Computed values

Task: estimate the PBEsol result for HfSiC₂ [R3m] (-2.4% biaxial strain in the (0001) plane).
Answer: volume 12.5 Å³/atom

Q: What does PBE give for AlB2-type yttrium diboride [P6/mmm] (+0.75% biaxial strain in the (10-10) plane)?
A: The calculated energy band gap is 0.00 eV.
As measured, unstrained YB2 (P6/mmm) has a band gap of 0 eV (metallic, no gap).

Q: What does r2SCAN give for trimagnesium diantimonide [P3̄m1] (-0.5% uniaxial strain along [11-20])?
A: The ΔE vs. the undeformed cell is 0.113 meV/atom and the σ_uniaxial (tensile > 0) is -0.275 GPa.

Task: estimate the LDA result for Li₂AgGe [F4̄3m].
Answer: lowest ω_opt(Γ) (< 0 if imaginary) 149.5 cm^-1

Q: What does MS2 give for gallium monoarsenide (-3% biaxial strain in the (001) plane)?
A: The volume is 21.8 Å³/atom.
Experimentally, unstrained GaAs (F-43m) has a volume of 22.59 Å³/atom (diffraction).

Task: estimate the PBEsol result for In₃BP₄ [P4̄3m].
Answer: CBM effective mass 0.27 m_e

Q: What does LDA give for BeZn₃Se₄ [P4̄3m]?
A: The B0 is 74 GPa.

Q: What does GW (G₀W₀@PBE) give for InAl₃P₂As₂ [P4̄m2]?
A: The calculated energy band gap is 1.87 eV.